Relaxed structures from a DFT study of Be on Ti's site in Pb2ZrTiO6 (R3m)

They can include metastable forms and reference structures, such as a clean host or a free molecule. Learned potentials proposed many of the starting structures, and made any amorphous part.

A periodic cell (BeO36Pb12Ti5Zr6, charge -2), relaxed in r2SCAN with forces of up to 0.12 eV/Å left:
60
Lattice="5.7339 -6.621 -4.7477 -2.867 8.2762 -4.7477 5.7339 6.621 4.7477" pbc="T T T"
Pb 2.892 1.663 -9.448
O 4.29 2.483 -7.699
Pb 2.868 4.47 -7.171
Be 2.876 1.658 -5.444
O 7.163 5.78 -5.353
O 5.668 -1.642 -5.308
O 1.401 5.714 -5.29
O 4.321 5.732 -5.304
O 4.222 0.859 -5.212
O 2.884 3.217 -5.198
Pb 2.874 -1.544 -4.782
Pb 5.65 3.241 -4.799
Pb 0.061 3.342 -4.775
Zr 8.594 4.859 -3.956
Zr 5.721 -0.029 -3.87
Zr 2.867 5 -3.859
O 8.604 6.632 -2.988
O 7.175 9.098 -2.969
O 7.289 -0.826 -2.882
O 5.729 1.74 -2.9
O 1.389 4.038 -2.852
O 4.354 4.038 -2.86
O 7.067 4.069 -2.902
O 2.873 6.74 -2.881
O 1.539 9.068 -2.89
O 4.218 9.061 -2.907
O 4.194 -0.87 -2.844
Pb 8.603 1.545 -2.482
Pb 6.178 6.926 -2.466
Pb 2.863 1.754 -2.407
Pb -0.422 6.846 -2.449
Ti 5.749 3.392 -1.552
Ti 2.917 -1.659 -1.502
Ti 8.571 -1.705 -1.505
Ti -0.017 3.349 -1.507
Ti 2.869 8.22 -1.525
O 8.56 -0.02 -0.59
O 7.132 2.446 -0.634
O 1.43 2.522 -0.565
O 4.317 2.499 -0.604
O 10.024 2.493 -0.595
O 2.884 9.923 -0.637
O 4.312 12.387 -0.594
O 2.893 -0.018 -0.549
O 5.796 4.954 -0.534
O 1.44 7.469 -0.537
O 4.295 7.465 -0.54
O 7.259 7.487 -0.457
Pb 5.762 -0.002 -0.041
Pb 2.86 5.031 -0.047
Zr 2.954 1.702 0.832
Zr 8.533 1.725 0.79
Zr 5.748 6.642 0.867
O 2.869 3.447 1.841
O 8.556 3.429 1.849
O 4.403 10.716 1.846
O 7.229 5.731 1.901
O 4.216 5.765 1.861
O 5.714 8.38 1.885
Pb 5.798 3.378 2.297

A periodic cell (BeO36Pb12Ti5Zr6), relaxed in r2SCAN with forces of up to 0.23 eV/Å left:
60
Lattice="5.7339 -6.621 -4.7477 -2.867 8.2762 -4.7477 5.7339 6.621 4.7477" pbc="T T T"
O 3.982 3.165 -7.695
O 3.002 0.113 -7.547
Pb 2.313 4.182 -6.927
Be 2.963 0.76 -6.084
O 1.599 5.759 -5.452
O 4.357 0.829 -5.347
O 7.314 5.974 -5.315
O 5.615 -1.706 -5.245
O 4.46 5.683 -5.213
Pb 5.393 3.091 -5.058
O 2.866 3.312 -5.087
Pb 3.107 -1.833 -4.813
Pb 8.49 8.296 -4.709
Zr 8.538 4.959 -3.883
Zr 5.764 -0.043 -3.826
Zr 2.899 5.053 -3.82
O 3.263 -3.303 -2.91
O 5.72 1.8 -2.93
O 1.224 4.282 -2.884
O 2.82 6.809 -2.866
O 7.056 9.002 -2.896
O 4.061 9.182 -2.884
O 7.237 -0.921 -2.783
O 4.15 -0.711 -2.804
O 6.974 4.32 -2.781
O 1.325 9.045 -2.785
O 4.214 4.004 -2.733
Pb 8.869 1.542 -2.596
Pb 3.035 1.8 -2.622
Pb 0.04 6.603 -2.447
Pb 5.905 6.72 -2.428
Ti 5.776 3.377 -1.582
Ti 8.525 -1.709 -1.521
Ti 2.845 -1.599 -1.478
Ti 0.067 3.302 -1.5
Ti 2.852 8.309 -1.491
O 1.584 2.578 -0.723
O 8.578 -0.016 -0.555
O 4.393 2.314 -0.576
O 10.143 2.359 -0.579
O 7.204 2.64 -0.568
O 7.341 7.14 -0.571
O 4.34 7.541 -0.568
O 5.527 4.93 -0.494
O 1.491 7.362 -0.521
O 2.782 9.94 -0.518
O 4.458 12.269 -0.503
O 2.852 -0.111 -0.379
Pb 5.506 0.039 -0.109
Pb 3.023 5.132 -0.088
Pb 5.622 9.977 0.023
Zr 8.401 1.564 0.711
Zr 2.885 1.807 0.794
Zr 5.896 6.586 0.85
O 5.811 8.376 1.826
O 3.162 3.512 1.858
O 4.216 5.963 1.855
O 4.277 10.598 1.896
O 7.218 5.523 1.967
Pb 5.651 3.364 2.311

A periodic cell (BeO36Pb12Ti5Zr6, charge -1, atomic moments summing to 0.9 μB), relaxed in r2SCAN with forces of up to 0.18 eV/Å left:
60
Lattice="5.7339 -6.621 -4.7477 -2.867 8.2762 -4.7477 5.7339 6.621 4.7477" pbc="T T T"
Pb 2.902 1.673 -9.457
O 4.296 2.466 -7.693
Pb 2.872 4.487 -7.163
Be 2.881 1.676 -5.437
O 7.175 5.781 -5.354
O 5.674 -1.627 -5.315
O 1.403 5.703 -5.292
O 4.32 5.74 -5.296
O 4.229 0.88 -5.203
O 2.904 3.231 -5.204
Pb 2.871 -1.59 -4.771
Pb 5.629 3.239 -4.782
Pb 0.048 3.34 -4.753
Zr 8.589 4.85 -3.963
Zr 5.724 -0.032 -3.861
Zr 2.866 4.997 -3.85
O 8.604 6.646 -2.988
O 7.192 9.094 -2.965
O 7.291 -0.824 -2.874
O 5.735 1.741 -2.887
O 1.389 4.024 -2.852
O 4.358 4.038 -2.86
O 7.065 4.08 -2.901
O 2.855 6.741 -2.879
O 4.228 9.036 -2.912
O 1.551 9.075 -2.884
O 4.193 -0.877 -2.842
Pb 8.596 1.537 -2.487
Pb 2.854 1.746 -2.394
Pb -0.46 6.854 -2.421
Pb 6.2 6.943 -2.429
Ti 5.751 3.39 -1.552
Ti 2.922 -1.655 -1.495
Ti 8.576 -1.709 -1.502
Ti -0.016 3.348 -1.5
Ti 2.868 8.215 -1.521
O 8.572 -0.016 -0.591
O 1.42 2.513 -0.555
O 4.312 2.521 -0.596
O 7.139 2.464 -0.625
O 10.024 2.51 -0.58
O 2.917 9.928 -0.638
O 4.314 12.398 -0.582
O 2.902 -0.02 -0.542
O 5.813 4.971 -0.545
O 1.437 7.483 -0.529
O 4.302 7.458 -0.548
O 7.26 7.51 -0.445
Pb 5.765 -0.018 -0.035
Pb 2.86 5.017 -0.049
Zr 2.971 1.703 0.838
Zr 8.532 1.713 0.79
Zr 5.745 6.639 0.872
O 2.852 3.44 1.855
O 8.542 3.421 1.856
O 7.224 5.73 1.909
O 4.216 5.755 1.858
O 5.692 8.38 1.893
O 4.408 10.734 1.852
Pb 5.821 3.39 2.307

A periodic cell (BeO36Pb12Ti5Zr6), relaxed in r2SCAN with forces of up to 0.15 eV/Å left:
60
Lattice="5.7339 -6.621 -4.7477 -2.867 8.2762 -4.7477 5.7339 6.621 4.7477" pbc="T T T"
Pb 2.874 1.609 -9.428
O 4.302 2.413 -7.746
Pb 2.992 4.451 -7.226
O 7.072 5.567 -5.452
O 5.876 -1.607 -5.36
Be 2.954 1.68 -5.424
O 4.234 5.905 -5.282
O 4.197 0.73 -5.249
O 1.54 0.978 -5.157
O 3.057 3.23 -5.196
O 1.294 5.673 -5.227
Pb 2.812 -1.425 -4.92
Pb 5.634 3.163 -4.848
Pb 0.005 3.46 -4.784
Zr 8.509 4.833 -3.994
Zr 5.672 -0.083 -3.867
Zr 2.897 4.974 -3.866
O 7.891 6.534 -2.991
O 4.455 8.653 -3.001
O 4.226 -1.029 -2.855
O 7.305 -0.733 -2.858
O 5.532 1.686 -2.866
O 7.18 3.757 -2.933
O 1.409 4.002 -2.858
O 4.478 4.194 -2.882
O -1.311 4.335 -2.88
O 7.147 9.148 -2.899
O 1.707 9.209 -2.865
O 2.621 6.695 -2.837
Pb 8.46 1.51 -2.569
Pb -0.064 6.526 -2.49
Pb 2.962 1.676 -2.41
Pb 6.089 7.325 -2.234
Ti 5.742 3.434 -1.584
Ti 2.823 8.236 -1.577
Ti 2.901 -1.685 -1.513
Ti 8.578 -1.696 -1.524
Ti 0.018 3.275 -1.519
O 5.988 5.079 -0.693
O 4.455 7.383 -0.718
O 3.024 0.026 -0.598
O 8.713 -0.026 -0.635
O 7.037 2.343 -0.581
O 1.395 2.457 -0.574
O 4.246 2.689 -0.589
O 3.115 9.905 -0.644
O 10.016 2.634 -0.502
O 1.493 7.582 -0.473
O 4.189 12.596 -0.494
Pb 5.873 -0.113 -0.167
Pb 2.786 4.88 -0.105
Zr 8.574 1.821 0.718
Zr 2.982 1.626 0.838
Zr 5.725 6.651 0.928
O 2.663 3.405 1.815
O 4.278 5.611 1.817
O 7.268 5.81 1.875
O 5.535 8.408 1.904
O 8.359 3.347 1.981
Pb 5.76 3.433 2.229

A periodic cell (BeO36Pb12Ti5Zr6), relaxed in r2SCAN with forces of up to 0.20 eV/Å left:
60
Lattice="5.7339 -6.621 -4.7477 -2.867 8.2762 -4.7477 5.7339 6.621 4.7477" pbc="T T T"
Pb 2.93 1.657 -9.211
O 3.172 0.029 -7.793
O 4.18 2.692 -7.74
Pb 2.914 4.674 -7.18
Be 2.914 1.647 -5.473
O 4.466 5.662 -5.271
O 7.439 6.343 -5.312
O 5.556 -1.744 -5.242
O 4.347 0.975 -5.193
O 2.737 3.22 -5.2
O 1.467 5.92 -5.242
Pb 5.708 3.203 -4.852
Pb 0.202 3.251 -4.852
Zr 5.694 -0.055 -3.852
Zr 2.922 4.966 -3.848
O 7.009 4.269 -2.959
O 7.101 8.851 -3.031
O 3.126 -3.206 -2.916
O 7.213 -1.054 -2.906
O 0.314 1.747 -2.902
O 6.026 1.72 -2.889
O 3.093 6.712 -2.852
O 1.406 8.825 -2.919
O 4.134 9.241 -2.925
O 4.313 3.89 -2.825
O 1.287 4.248 -2.839
O 4.13 -0.656 -2.717
Pb 8.574 1.6 -2.579
Pb 6.03 6.737 -2.496
Pb -0.149 6.771 -2.456
Pb 2.841 1.618 -2.447
Ti 5.776 3.35 -1.569
Ti 2.894 8.252 -1.556
Ti 2.883 -1.766 -1.541
Ti 8.59 -1.604 -1.535
Ti 0.108 3.312 -1.514
O 7.405 2.728 -0.667
O 8.3 0.046 -0.648
O 4.526 2.26 -0.563
O 1.667 2.747 -0.576
O 5.686 4.944 -0.573
O 4.4 7.626 -0.571
O 2.618 9.939 -0.642
O 4.447 12.101 -0.641
O 2.281 -0.068 -0.541
O 10.466 1.958 -0.523
O 1.563 7.3 -0.54
O 7.359 7.34 -0.495
Pb 8.538 5.069 -0.165
Pb 5.767 -0.075 -0.112
Pb 2.836 5.105 -0.148
Zr 8.549 1.691 0.773
Zr 2.984 1.758 0.839
Zr 5.758 6.635 0.841
Zr 2.969 11.45 0.81
O 7.159 5.521 1.822
O 4.134 5.929 1.814
O 3.144 3.388 1.985
O 4.286 10.477 1.963
Pb 5.767 3.414 2.228

A periodic cell (BeO36Pb12Ti5Zr6, charge -1, atomic moments summing to 0.9 μB), relaxed in r2SCAN with forces of up to 0.16 eV/Å left:
60
Lattice="5.7339 -6.621 -4.7477 -2.867 8.2762 -4.7477 5.7339 6.621 4.7477" pbc="T T T"
O 4.229 2.486 -7.697
Pb 2.779 4.458 -7.16
Be 2.852 1.642 -5.409
O 5.53 -1.69 -5.283
O 4.339 5.592 -5.306
O 1.43 5.782 -5.27
O 7.18 5.851 -5.335
O 4.262 0.955 -5.183
O 2.696 3.189 -5.19
Pb 5.684 3.241 -4.793
Pb 0.104 3.265 -4.757
Pb 2.814 8.199 -4.796
Pb 8.59 8.269 -4.719
Zr 8.612 4.81 -3.961
Zr 5.688 -0.065 -3.856
Zr 2.856 4.955 -3.834
O 8.626 6.599 -2.993
O 7.104 8.992 -2.968
O 7.202 -0.985 -2.885
O 5.919 1.712 -2.884
O 4.281 3.88 -2.859
O 6.976 4.199 -2.896
O 3.014 6.706 -2.871
O 1.394 8.854 -2.894
O 4.068 9.179 -2.885
O 4.112 -0.795 -2.823
O 1.303 4.118 -2.833
Pb 8.545 1.508 -2.483
Pb 2.782 1.678 -2.402
Pb 6.269 6.789 -2.44
Pb -0.405 6.923 -2.419
Ti 2.883 -1.706 -1.497
Ti 8.536 -1.746 -1.493
Ti -0.055 3.315 -1.492
Ti 5.715 3.341 -1.545
Ti 2.861 8.178 -1.517
O 2.739 -0.07 -0.552
O 8.389 -0.056 -0.572
O 4.379 2.343 -0.585
O 10.069 2.357 -0.573
O 7.198 2.584 -0.616
O 1.453 7.318 -0.554
O 2.642 9.876 -0.617
O 4.338 12.222 -0.595
O 1.464 2.575 -0.546
O 5.649 4.94 -0.549
O 4.307 7.543 -0.502
O 7.292 7.369 -0.438
Pb 2.802 4.99 -0.055
Pb 8.589 4.962 -0.03
Zr 2.916 1.678 0.831
Zr 8.475 1.656 0.801
Zr 5.711 6.588 0.879
O 2.993 3.395 1.867
O 8.695 3.38 1.851
O 7.134 5.564 1.906
O 4.129 5.833 1.882
O 5.868 8.331 1.898
O 4.315 10.536 1.868
Pb 5.737 3.344 2.288

A periodic cell (BeO36Pb12Ti5Zr6, charge -1, atomic moments summing to 0.8 μB), relaxed in r2SCAN with forces of up to 0.18 eV/Å left:
60
Lattice="5.7339 -6.621 -4.7477 -2.867 8.2762 -4.7477 5.7339 6.621 4.7477" pbc="T T T"
Pb 2.838 1.667 -9.419
O 4.147 2.545 -7.508
Be 3.55 2.135 -6.07
O 5.594 -1.648 -5.318
O 4.427 1.05 -5.317
O 2.813 3.317 -5.304
O 4.339 5.706 -5.305
O 1.501 5.914 -5.321
O 7.171 5.922 -5.293
Pb 0.378 3.055 -4.953
Pb 2.854 -1.511 -4.805
Pb 5.845 3.436 -4.788
Zr 5.695 0.077 -3.902
Zr 2.908 4.971 -3.848
O 8.661 6.613 -2.963
O 6.983 8.849 -2.966
O 3.038 -3.184 -2.888
O 7.105 -1.035 -2.895
O 4.113 -0.695 -2.878
O 5.978 1.794 -2.877
O 1.346 4.136 -2.87
O 7.014 4.336 -2.859
O 3.009 6.75 -2.875
O 1.36 8.881 -2.878
O 4.043 9.278 -2.866
O 0.195 1.713 -2.841
O 4.314 3.948 -2.822
Pb 8.559 1.637 -2.465
Pb 2.761 1.671 -2.471
Pb 5.709 -3.258 -2.437
Pb 6.421 6.699 -2.42
Pb -0.071 6.755 -2.421
Ti 2.84 -1.664 -1.51
Ti 8.57 -1.627 -1.486
Ti -0.048 3.321 -1.516
Ti 5.665 3.339 -1.488
Ti 2.928 8.216 -1.529
O 8.369 0.033 -0.601
O 7.222 2.648 -0.603
O 1.52 7.293 -0.572
O 2.602 9.927 -0.591
O 4.371 12.275 -0.593
O 2.714 -0.019 -0.547
O 4.38 2.343 -0.527
O 10.104 2.36 -0.546
O 1.476 2.596 -0.527
O 5.582 4.916 -0.482
O 4.303 7.604 -0.481
O 7.122 7.31 -0.448
Pb 5.658 -0.027 -0.069
Pb 2.738 4.985 -0.07
Zr 8.489 1.732 0.818
Zr 3.036 11.477 0.783
Zr 2.825 1.664 0.871
Zr 5.665 6.569 0.903
O 3.01 3.393 1.897
O 7.145 5.597 1.908
O 4.042 5.88 1.904
O 4.323 10.522 1.922
Pb 5.64 3.289 2.261

A periodic cell (BeO36Pb12Ti5Zr6, charge -2), relaxed in r2SCAN with forces of up to 0.16 eV/Å left:
60
Lattice="5.7339 -6.621 -4.7477 -2.867 8.2762 -4.7477 5.7339 6.621 4.7477" pbc="T T T"
Pb 2.861 1.642 -9.342
O 4.201 2.46 -7.513
Be 3.54 2.061 -6.095
O 5.856 -1.628 -5.332
O 4.296 0.894 -5.326
O 2.901 3.316 -5.34
O 7.051 5.742 -5.264
O 1.365 5.75 -5.295
O 4.206 5.834 -5.35
Pb 0.458 3.135 -5.021
Pb 5.922 3.375 -4.785
Zr 5.615 0.018 -3.918
Zr 8.721 4.88 -3.901
Zr 2.94 4.99 -3.861
O 7.222 -0.789 -2.907
O 5.813 1.738 -2.884
O 1.466 3.972 -2.909
O 7.153 4.025 -2.854
O 4.425 4.084 -2.853
O 8.48 6.617 -2.936
O 2.773 6.713 -2.851
O 1.427 9.019 -2.862
O 7.063 9.05 -2.895
O 4.132 9.088 -2.894
O 4.159 -0.869 -2.849
Pb 8.311 1.572 -2.522
Pb 2.642 1.692 -2.464
Pb 0.049 6.731 -2.451
Pb 6.147 6.88 -2.507
Pb 5.817 -3.363 -2.444
Ti 2.87 -1.653 -1.51
Ti 8.608 -1.648 -1.49
Ti -0.095 3.302 -1.539
Ti 5.669 3.368 -1.507
Ti 2.899 8.273 -1.523
O 8.515 -0.001 -0.565
O 7.098 2.4 -0.61
O 1.407 7.476 -0.568
O 2.771 9.934 -0.592
O 4.213 12.455 -0.59
O 2.789 -0.017 -0.517
O 1.432 2.498 -0.548
O 4.294 2.48 -0.536
O 10.042 2.544 -0.501
O 5.799 4.901 -0.473
O 4.208 7.473 -0.482
O 7.041 7.398 -0.448
Pb 8.405 5.372 -0.182
Pb 2.64 4.963 -0.073
Pb 5.75 0.048 -0.047
Zr 2.869 1.676 0.848
Zr 8.559 1.777 0.803
Zr 5.6 6.635 0.901
O 2.687 3.407 1.886
O 8.427 3.407 1.946
O 4.174 5.649 1.94
O 7.189 5.767 1.888
O 4.453 10.742 1.937
O 5.776 8.343 1.964
Pb 5.844 3.408 2.262

A periodic cell (BeO36Pb12Ti5Zr6), relaxed in r2SCAN with forces of up to 0.26 eV/Å left:
60
Lattice="5.7339 -6.621 -4.7477 -2.867 8.2762 -4.7477 5.7339 6.621 4.7477" pbc="T T T"
O 4.43 2.354 -7.795
Be 2.317 1.359 -6.443
O 1.424 5.599 -5.372
O 5.648 -1.647 -5.266
O 3.474 1.979 -5.324
O 4.267 5.577 -5.323
O 7.122 5.788 -5.258
O 4.226 0.708 -5.208
Pb 5.615 3.477 -4.89
Pb 2.961 -1.599 -4.819
Zr 5.847 0.043 -3.859
Zr 8.522 5.048 -3.838
Zr 2.763 5.181 -3.844
O 4.212 4.006 -2.989
O 4.279 -1.018 -2.881
O 1.349 4.003 -2.917
O 1.617 9.17 -2.855
O 5.603 1.738 -2.833
O 7.003 4.126 -2.821
O 2.866 6.772 -2.797
O 8.583 6.759 -2.756
O 4.283 9.042 -2.82
O 7.147 -0.951 -2.736
O 7.281 9.029 -2.713
Pb 5.85 -3.066 -2.571
Pb 3.001 1.866 -2.628
Pb -0.334 6.912 -2.551
Pb 8.874 1.722 -2.482
Pb 5.562 6.711 -2.427
Ti 2.923 -1.59 -1.507
Ti 8.678 -1.62 -1.511
Ti 5.791 3.319 -1.523
Ti 0.066 3.391 -1.511
Ti 2.798 8.359 -1.467
O 4.262 2.509 -0.656
O 6.999 7.314 -0.649
O 3.01 -0.055 -0.545
O 8.508 -0.043 -0.479
O 7.051 2.448 -0.473
O 1.387 2.503 -0.546
O 10.035 2.47 -0.525
O 5.509 4.927 -0.516
O 4.199 7.422 -0.513
O 1.397 7.547 -0.509
O 2.961 9.977 -0.509
O 4.327 12.444 -0.467
Pb 5.877 0.231 -0.113
Pb 3.054 5.032 -0.103
Pb 5.58 10.051 -0.077
Pb 0.123 0.155 0.031
Zr 2.986 1.76 0.817
Zr 8.724 1.639 0.933
Zr 5.805 6.662 0.857
O 8.457 3.371 1.9
O 2.869 3.474 1.859
O 7.238 5.726 1.926
O 4.143 5.832 1.925
O 5.573 8.378 1.894
O 4.302 10.719 1.911
Pb 5.967 3.368 2.285

A periodic cell (BeO36Pb12Ti5Zr6), relaxed in r2SCAN with forces of up to 0.28 eV/Å left:
60
Lattice="5.7339 -6.621 -4.7477 -2.867 8.2762 -4.7477 5.7339 6.621 4.7477" pbc="T T T"
O 4.295 2.617 -7.767
Pb 3.08 4.605 -7.23
O 3.422 0.612 -6.254
Be 2.288 1.892 -6.077
O 5.57 -1.552 -5.321
O 2.771 3.238 -5.251
O 4.362 5.755 -5.253
O 1.451 5.87 -5.275
O 7.206 5.793 -5.221
Pb 3.044 -1.717 -4.896
Pb 5.777 3.316 -4.804
Pb 0.057 3.35 -4.812
Pb 2.941 8.186 -4.774
Pb -2.755 8.349 -4.656
Zr 2.891 4.904 -3.912
Zr 8.64 4.885 -3.932
Zr 5.927 -0.117 -3.809
O 4.155 -0.77 -2.972
O 5.566 1.707 -2.957
O 7.078 4.009 -2.889
O 1.257 4.184 -2.853
O 2.831 6.672 -2.85
O 1.597 9.01 -2.896
O 7.336 -0.869 -2.771
O 4.372 4.098 -2.84
O 8.661 6.656 -2.771
O 4.314 8.919 -2.762
O 7.281 9.062 -2.746
Pb 3.108 1.6 -2.507
Pb 0.101 6.648 -2.542
Pb 8.799 1.725 -2.396
Pb 5.691 6.726 -2.402
Ti 2.953 -1.646 -1.519
Ti 0.088 3.342 -1.491
Ti 5.818 3.342 -1.521
Ti 2.846 8.273 -1.492
Ti 8.671 -1.669 -1.447
O 2.945 0.041 -0.614
O 4.323 2.531 -0.627
O 1.231 7.514 -0.609
O 8.659 -0.026 -0.48
O 7.152 2.45 -0.525
O 10.053 2.516 -0.45
O 1.458 2.615 -0.536
O 5.705 4.948 -0.519
O 4.107 7.308 -0.466
O 6.841 7.714 -0.525
O 2.862 9.864 -0.489
O 4.337 12.436 -0.513
Pb 3.108 4.951 -0.101
Zr 3.025 1.706 0.834
Zr 8.635 1.649 0.922
Zr 5.798 6.687 0.91
O 2.945 3.412 1.926
O 8.581 3.397 1.933
O 4.289 5.685 1.93
O 7.193 5.699 1.926
O 5.624 8.398 1.988
O 4.271 10.661 1.983
Pb 5.874 3.589 2.249

A periodic cell (BeO78Pb26Ti12Zr13, charge -2), relaxed in r2SCAN:
130
Lattice="11.4679 -3.3105 4.7477 8.6009 1.6552 -9.4954 2.867 8.2762 9.4954" pbc="T T T"
Pb 8.602 1.648 -9.432
O 10.025 2.471 -7.719
O 15.724 0.811 -5.359
Be 8.598 1.64 -5.395
O 12.857 0.875 -5.286
O 7.246 0.85 -5.184
O 9.953 0.859 -5.187
O 8.598 3.205 -5.192
Pb 11.411 3.258 -4.77
Zr 11.449 -0.021 -3.859
Zr 17.112 0.047 -3.931
Zr 8.602 4.955 -3.872
O 18.634 -0.844 -2.973
O 12.973 -0.876 -2.861
O 15.652 -0.866 -2.877
O 17.159 1.764 -2.884
O 12.799 4.068 -2.878
O 5.74 1.738 -2.837
O 11.462 1.735 -2.842
O 7.094 4.065 -2.842
O 10.102 4.057 -2.848
Pb 11.478 6.623 -2.455
Pb 14.328 1.628 -2.424
Pb 8.599 1.668 -2.358
Ti 14.372 -1.69 -1.488
Ti 5.756 3.331 -1.502
Ti 11.47 3.272 -1.507
Ti 17.233 3.274 -1.493
O 2.911 -0.011 -0.59
O 14.319 -0.006 -0.575
O 4.307 2.497 -0.616
O 10.031 2.46 -0.555
O 12.899 2.467 -0.559
O 15.742 2.481 -0.583
O 11.47 4.937 -0.611
O 17.199 4.935 -0.551
O 10.013 7.401 -0.582
O 12.913 7.405 -0.592
O 8.586 -0.027 -0.539
O 18.592 2.409 -0.537
O 7.18 2.489 -0.544
Pb 5.769 -0.032 -0.025
Pb 11.497 -0.027 -0.024
Pb 17.244 -0.026 -0.021
Pb 8.571 4.943 -0.011
Pb 14.387 4.926 -0.023
Zr 2.947 1.708 0.825
Zr 11.477 6.513 0.829
Zr 8.609 1.641 0.914
Zr 14.347 1.639 0.881
Zr 17.166 6.623 0.902
O 11.468 8.277 1.776
O 11.472 -1.57 1.871
O 4.411 0.787 1.858
O 7.087 0.768 1.876
O 10.144 0.769 1.877
O 12.825 0.753 1.87
O 15.881 0.773 1.865
O 2.888 3.427 1.869
O 8.609 3.383 1.9
O 14.346 3.376 1.892
O 20.055 3.4 1.872
O 7.245 5.687 1.895
O 9.96 5.696 1.879
O 12.995 5.698 1.875
O 15.705 5.668 1.896
O 18.71 5.73 1.866
Pb 8.578 -1.676 2.292
Pb 14.336 -1.673 2.288
Pb 5.781 3.34 2.33
Pb 11.472 3.288 2.349
Pb 17.168 3.344 2.325
Pb 9.059 8.543 2.32
Pb 13.881 8.53 2.324
Ti 5.662 -0.013 3.238
Ti 11.468 -0.014 3.253
Ti 20.062 4.948 3.255
Ti 8.623 5.004 3.265
Ti 14.322 4.991 3.264
O 10.008 -0.816 4.154
O 12.917 -0.829 4.155
O 11.475 1.641 4.186
O 5.745 1.661 4.161
O 17.207 1.661 4.193
O 4.321 4.146 4.165
O 7.184 4.136 4.194
O 10.043 4.103 4.184
O 12.902 4.104 4.182
O 15.762 4.134 4.2
O 18.618 4.129 4.179
O 8.662 6.598 4.227
O 14.286 6.602 4.22
O 20.025 6.612 4.157
Pb 8.584 1.71 4.723
Pb 14.355 1.729 4.733
Pb 5.747 6.591 4.722
Pb 17.16 6.605 4.734
Pb 11.457 6.633 4.753
Zr 5.719 3.288 5.622
Zr 8.613 8.272 5.636
Zr 11.468 3.269 5.657
Zr 17.236 3.324 5.661
O 7.234 2.438 6.63
O 15.701 2.449 6.631
O 9.91 2.459 6.639
O 13.03 2.474 6.639
O 11.461 5.04 6.635
O 5.718 5.054 6.608
O 17.161 5.077 6.637
O 4.39 7.378 6.628
O 7.083 7.372 6.617
O 10.107 7.364 6.668
O 12.806 7.375 6.666
Pb 11.463 -0.537 7.069
Pb 8.617 4.927 7.069
Pb 14.35 4.915 7.072
Ti 14.304 1.614 8.006
Ti 5.744 6.608 7.997
Ti 11.468 6.599 8.011
O 14.336 3.288 8.943
O 7.169 5.751 8.92
O 10.032 5.758 8.944
O 12.895 5.761 8.944
O 15.778 5.777 8.943
O 12.933 0.77 8.966
O 18.655 5.828 8.972
Pb 11.444 3.307 9.476
Zr 14.336 4.944 10.381
O 12.804 4.071 11.371
O 8.626 6.721 11.363

A periodic cell (BeO36Pb12Ti5Zr6, charge -1, net moment 1 μB), relaxed in HSE06 with forces of up to 0.10 eV/Å left:
60
Lattice="5.7339 -6.621 -4.7477 -2.867 8.2762 -4.7477 5.7339 6.621 4.7477" pbc="T T T"
Pb 2.902 1.675 -9.427
O 4.311 2.464 -7.73
Pb 2.876 4.474 -7.134
Be 2.881 1.679 -5.391
O 7.164 5.773 -5.374
O 5.671 -1.628 -5.331
O 1.403 5.715 -5.299
O 4.32 5.745 -5.304
O 4.228 0.88 -5.195
O 2.902 3.234 -5.197
Pb 2.871 -1.594 -4.723
Pb 5.629 3.24 -4.742
Pb 0.053 3.344 -4.71
Pb 2.896 8.249 -4.743
Zr 8.587 4.839 -3.965
Zr 5.725 -0.037 -3.842
Zr 2.867 5.003 -3.829
O 8.603 6.632 -3.013
O 7.177 9.088 -2.999
O 4.196 -0.888 -2.853
O 7.286 -0.835 -2.889
O 5.735 1.739 -2.899
O 1.381 4.034 -2.862
O 4.363 4.043 -2.868
O 7.069 4.071 -2.911
O 2.856 6.741 -2.884
O 4.23 9.038 -2.932
O 1.551 9.076 -2.898
Pb 8.597 1.532 -2.467
Pb 2.856 1.752 -2.375
Pb -0.48 6.873 -2.389
Pb 6.223 6.969 -2.4
Ti 2.928 -1.656 -1.477
Ti 8.57 -1.715 -1.486
Ti -0.019 3.352 -1.483
Ti 5.754 3.398 -1.534
Ti 2.868 8.214 -1.506
O 2.909 -0.022 -0.568
O 8.569 -0.022 -0.619
O 1.422 2.52 -0.584
O 4.31 2.526 -0.614
O 7.139 2.474 -0.643
O 10.022 2.514 -0.604
O 5.808 4.972 -0.569
O 1.441 7.483 -0.551
O 4.304 7.467 -0.569
O 2.91 9.921 -0.648
O 4.317 12.389 -0.609
O 7.259 7.512 -0.439
Pb 2.86 5.024 -0.01
Zr 2.981 1.71 0.838
Zr 8.525 1.715 0.783
Zr 5.741 6.638 0.888
O 2.852 3.435 1.847
O 8.551 3.412 1.845
O 4.215 5.748 1.841
O 4.402 10.727 1.839
O 7.224 5.73 1.893
O 5.694 8.38 1.881
Pb 5.826 3.392 2.315
